Compound; Symmetry; System; experiment; Functional; Remark; Result
(1 1 0) PtAuAg2 surface; Pmm2; 9.2 Å thin film; -; r²SCAN+D3(BJ)-ATM+SOC; doubtful: it includes the strain energy of another functional's geometry; surface energy 1.31 J/m²
(1 0 1) Lu2MoO6 surface; I-42m; 3.9 Å thin film; -; r²SCAN+rVV10; -; ionisation energy 6.86 eV
USi3 (uranium trisilicide); Pm-3m; -; volume = 16.44 Å³/atom (diffraction); PET-MAD-S 1.6 (machine-learned potential); -; atomic volume 16.1 Å3/atom
Cu2SiS3; Cmc21; Ga-for-Cu substitution (Ga_Cu), 1-in-12 replacement; -; DFT-r2SCAN; -; energy of substitution 1.80 eV